HSE06+SOC predicts that mobile electrons in wakefieldite (VYO4) has a Seebeck coefficient at 900 K (doping 1e+18 per cm³) of -655 μV/K, a Seebeck coefficient at 900 K (doping 1e+19 per cm³) of -457 μV/K, a Seebeck coefficient at 900 K (doping 1e+20 per cm³) of -263 μV/K and a Seebeck coefficient at 900 K (doping 1e+21 per cm³) of -99 μV/K.

r²SCAN+rVV10 gives Sr2BaSb2 (No. 164) (temperature: 600 K) a lattice thermal conductivity (a) of 0.87 W/(m K), a lattice thermal conductivity (b) of 0.87 W/(m K) and a lattice thermal conductivity (c) of 1.1 W/(m K).

DFT-r2SCAN gives MgBaO2 (No. 152) a strongest Raman line of 165 cm-1, a strongest Raman line percent of area of 18, a strongest Raman line efficiency of 26 ×10⁻⁹ per cm per sr, a total Raman efficiency of 150 ×10⁻⁹ per cm per sr and a mean electronic permittivity of 3.40.

DFT-r2SCAN predicts that RbIO2F2 (No. 29) (remark: signs depend on the cell's orientation) has a Pockels coefficient (r33) of 5.50 pm/V, a Pockels coefficient (r42) of 1.48 pm/V, a Pockels coefficient (r13) of 0.61 pm/V, a Pockels coefficient (r23) of 0.59 pm/V and a Pockels coefficient (r51) of 0.37 pm/V.

r²SCAN+U gives MgNiP2O7 (C2) a nearest neighbours (P–O) of 1.52 Å, a nearest neighbours (Mg–O) of 2.04 Å and a nearest neighbours (Ni–O) of 2.04 Å.

DFT-r2SCAN predicts that GdFeO3-type RuSrO3 has a zero point swelling of 0.75 % of volume, a volume at 300 K of 12.28 Å³/atom, a density at 300 K of 6.40 g/cm³, a static bulk modulus of 189 GPa, a bulk modulus at 0 K of 184 GPa and a bulk modulus at 300 K of 181 GPa. Experiment gives it a volume of 12.08 Å³/atom (diffraction), a density of 6518 kg/m³ (orthorhombic perovskite) and a bulk modulus of 171.7 GPa (polycrystal, 97% dense, ultrasonic pulse-echo).

r²SCAN+rVV10 and r²SCAN gives Ag2ScAlTe4 (I-4) a strongest Raman line of 125 cm-1, a strongest Raman line percent of area of 43, a strongest Raman line efficiency of 2600 ×10⁻⁹ per cm per sr, a total Raman efficiency of 6000 ×10⁻⁹ per cm per sr and a mean electronic permittivity of 7.71.

r²SCAN+SOC predicts that GeRuSe (Pmn21) (remark: The undoped crystal's own electrons and holes change the coefficient by 10 μV/K or more up to 10¹⁸ per cm³ at 600 K and up to 10²⁰ at 900 K, and the second set's often at heavier doping and lower temperature too. Those values, of which some even have their sign reversed, hang on the gap, and on giving electrons and holes the same relaxation time. r2SCAN usually makes a gap too narrow. HSE06 gives these bands a gap of 1.10 eV) has a undoped conductivity over relaxation time (600 K) of 0.019 ×10¹⁸ per Ω m s and a undoped conductivity over relaxation time (900 K) of 0.32 ×10¹⁸ per Ω m s.

DFT-r2SCAN predicts that NbNaO3 (No. 33) (remark: without LO-TO splitting) has a highest zone-center phonon of 915 cm-1.

r²SCAN+SOC gives mobile holes (h⁺) in InGeTe3 (No. 162) (remark: The undoped crystal's own electrons and holes change the coefficient by 10 μV/K or more up to 10¹⁸ per cm³ at 600 K and up to 10¹⁹ at 900 K, and the second set's often at heavier doping and lower temperature too. Those values, of which some even have their sign reversed, hang on the gap, and on giving electrons and holes the same relaxation time. r2SCAN usually makes a gap too narrow. HSE06 gives these bands a gap of 0.78 eV) a Seebeck coefficient at 600 K (doping 1e+18 per cm³) of 476 μV/K, a Seebeck coefficient at 600 K (doping 1e+19 per cm³) of 351 μV/K, a Seebeck coefficient at 600 K (doping 1e+20 per cm³) of 208 μV/K and a Seebeck coefficient at 600 K (doping 1e+21 per cm³) of 106 μV/K.

DFT-r2SCAN predicts that TiLa3Sb5 (No. 193) has a highest phonon energy of 27 meV.

r²SCAN+SOC gives mobile electrons in AuRbCl4 (No. 15) (remark: The electrons are so heavy that they may hop rather than move in bands, which the calculation assumes) a Seebeck coefficient at 900 K (doping 1e+18 per cm³) of -806 μV/K, a Seebeck coefficient at 900 K (doping 1e+19 per cm³) of -607 μV/K, a Seebeck coefficient at 900 K (doping 1e+20 per cm³) of -408 μV/K and a Seebeck coefficient at 900 K (doping 1e+21 per cm³) of -203 μV/K.

DFT-r2SCAN gives CaSr5O6 (No. 12) (temperature: 300 K) a lattice thermal conductivity (a) of 6.9 W/(m K), a lattice thermal conductivity (b) of 6.7 W/(m K) and a lattice thermal conductivity (c) of 6.6 W/(m K).

DFT-r2SCAN predicts that AlCaH5 (No. 14) has a rms displacement along one axis at 0 K (Ca) of 0.054 Å, a rms displacement along one axis at 0 K (Al) of 0.054 Å and a rms displacement along one axis at 0 K (H) of 0.140 Å.

HSE06+SOC predicts that electrons in LiCl·H2O (Cmcm) has a highest power factor over relaxation time (300 K) of 2.9 ×10¹⁰ W/(m K² s), a highest power factor over relaxation time (600 K) of 7.9 ×10¹⁰ W/(m K² s) and a highest power factor over relaxation time (900 K) of 14 ×10¹⁰ W/(m K² s).

DFT-r2SCAN gives V2Ba2Te2O11 (No. 11) an electron Frohlich coupling of 11.8, a hole Frohlich coupling of 9.21 and a mean longitudinal polar phonon of 42 meV.